Formation energy: calculated and measured

GdPt (Pnma)
- calculated, DFT-LDA: -1.206 eV/atom
- calculated, BLYP: -1.415 eV/atom
- calculated, HSEsol: -1.272 eV/atom
- calculated, r2SCAN+rVV10, corrected for spin-orbit coupling: -1.225 eV/atom
- calculated, DFT (PBEsol): -1.188 eV/atom
- calculated, HSE06 hybrid DFT: -1.273 eV/atom
- calculated, DFT (PBE): -1.217 eV/atom
- calculated, r2SCANh: -1.299 eV/atom
- expt.: -218.6 kJ/mol, or -1.133 eV/atom (formation enthalpy, powder, direct synthesis calorimetry)

L12 ThRh3
- calculated, DFT-LDA: -0.687 eV/atom
- calculated, r2SCAN meta-GGA: -0.734 eV/atom
- calculated, DFT (PBEsol): -0.681 eV/atom
- calculated, HSE06 hybrid DFT: -0.908 eV/atom
- calculated, PET-OMat (a learned potential that was trained on PBE), at its own relaxed structure and not DFT's: -0.692 eV/atom
- calculated, rVV10: -0.686 eV/atom
- calculated, RPBE: -0.707 eV/atom
- calculated, MACE-MPA-0 (a learned potential that was trained on PBE), at its own relaxed structure and not DFT's: -0.725 eV/atom
- expt.: -321.7 kJ/mol, or -0.8335 eV/atom (formation enthalpy, cubic, 298 K)
- expt.: -241 kJ/mol, or -0.625 eV/atom (formation enthalpy, high-temperature direct synthesis calorimetry)

chalcopyrite CuInTe2
- calculated, PBE0: -0.446 eV/atom
- calculated, DFT (PBEsol): -0.221 eV/atom
- calculated, r2SCAN meta-GGA: -0.366 eV/atom
- calculated, HSE06 hybrid DFT: -0.429 eV/atom
- calculated, r2SCAN+D3(BJ)-ATM: -0.344 eV/atom
- calculated, DFT-LDA: -0.214 eV/atom
- calculated, BEEF-vdW: -0.273 eV/atom
- calculated, DFT (PBE): -0.274 eV/atom
- expt.: -107.1 kJ/mol, or -0.2775 eV/atom (formation enthalpy)

Mg5Hg3 (P63/mcm)
- calculated, DFT (PBE): -0.219 eV/atom
- calculated, r2SCAN+rVV10: -0.234 eV/atom
- calculated, r2SCAN meta-GGA: -0.228 eV/atom
- expt.: -217 kJ/mol for Mg5Hg3, or -0.281 eV/atom (formation enthalpy, 298 K, Knudsen effusion mass spectrometry)

trigonal GeSb4Te7
- calculated, HSE06+D3: -0.12 eV/atom
- expt.: -135.32 kJ/mol, or -0.11687 eV/atom (formation enthalpy, layered tetradymite-like, 298 K, silver-saturated, extrapolated from 455-505 K, EMF of galvanic cells)

orthorhombic GeSe
- calculated, PET-OMATPES (a learned potential that was trained on r2SCAN), at its own relaxed structure and not DFT's: -0.2 eV/atom
- calculated, DFT (PBE): -0.227 eV/atom
- calculated, revTPSS: -0.261 eV/atom
- calculated, DFT (PBEsol): -0.233 eV/atom
- calculated, vdW-DF2: -0.306 eV/atom
- calculated, r2SCANh: -0.199 eV/atom
- calculated, PBE0: -0.206 eV/atom
- calculated, r2SCAN meta-GGA: -0.202 eV/atom
- expt.: -50.3 kJ/mol, or -0.26066 eV/atom (formation enthalpy, 298.15 K)
- expt.: -50.3 kJ/mol, or -0.261 eV/atom (formation enthalpy, 298.15 K, fluorine combustion calorimetry)

Gd3Pd4 (R-3)
- calculated, r2SCAN meta-GGA: -0.864 eV/atom
- expt.: -619.5 kJ/mol, or -0.9172 eV/atom (formation enthalpy, powder, direct synthesis calorimetry)

vulcanite CuTe (Pmmn)
- calculated, vdW-DF3-opt2: -0.043 eV/atom
- calculated, DFT (PBEsol): -0.049 eV/atom
- calculated, PBE0: -0.14 eV/atom
- calculated, MS2: -0.073 eV/atom
- calculated, PBE+D3: -0.006 eV/atom
- calculated, DFT-LDA: -0.036 eV/atom
- calculated, HSE06 hybrid DFT: -0.144 eV/atom
- calculated, DFT (PBE): -0.064 eV/atom
- expt.: -23.19 kJ/mol, or -0.1202 eV/atom (formation enthalpy, powder, 298 K, high-speed emf)
- expt.: -23.6 kJ/mol, or -0.1223 eV/atom (formation enthalpy, powder, 298 K, emf)
- expt.: -6 kcal/mol, or -0.13 eV/atom (formation enthalpy, 298 K)

naphthalene (C10H8)
- calculated, SevenNet-0+D3(BJ) (machine-learned potential): -0.086 eV/atom
- calculated, r2SCAN+D3(BJ): -0.063 eV/atom
- calculated, rVV10: -0.102 eV/atom
- calculated, vdW-DF3-opt2: -0.012 eV/atom
- calculated, PET-MAD-S 1.6+D3(BJ) (machine-learned potential): -0.027 eV/atom
- calculated, r2SCAN+D3(BJ)-ATM: -0.067 eV/atom
- calculated, r2SCAN+rVV10: -0.005 eV/atom
- expt.: 78.53 kJ/mol, or 0.04522 eV/atom (formation enthalpy, 298.15 K, combustion calorimetry)

CaCO3 (Pnma)
- calculated, r2SCAN meta-GGA: -2.421 eV/atom
- calculated, SevenNet-l3i5 (machine-learned potential): -2.281 eV/atom
- calculated, DFT (PBE): -2.295 eV/atom
- calculated, MACE-MPA-0 (machine-learned potential): -2.446 eV/atom
- calculated, DFT (PBEsol): -2.348 eV/atom
- expt.: -1207.1 kJ/mol, or -2.5022 eV/atom (formation enthalpy, aragonite)

α-SnS (Pnma)
- calculated, r2SCAN meta-GGA: -0.488 eV/atom
- calculated, vdW-DF2: -0.585 eV/atom
- calculated, PBE0: -0.445 eV/atom
- calculated, PET-OMAD-S (machine-learned potential): -0.503 eV/atom
- calculated, DFT (PBE): -0.455 eV/atom
- calculated, DFT-LDA: -0.565 eV/atom
- calculated, PET-OMATPES (a learned potential that was trained on r2SCAN), at its own relaxed structure and not DFT's: -0.467 eV/atom
- calculated, HSE06 hybrid DFT: -0.441 eV/atom
- expt.: -100 kJ/mol, or -0.5182 eV/atom (formation enthalpy, 298 K)
- expt.: -100 kJ/mol, or -0.518 eV/atom (formation enthalpy, 298 K)
- expt.: -24 kcal/mol, or -0.52 eV/atom (formation enthalpy, 298 K)

LaNi2Cu3 (P6/mmm)
- calculated, r2SCAN meta-GGA: -0.204 eV/atom
- expt.: -107.5 kJ/mol, or -0.1857 eV/atom (formation enthalpy, 298 K)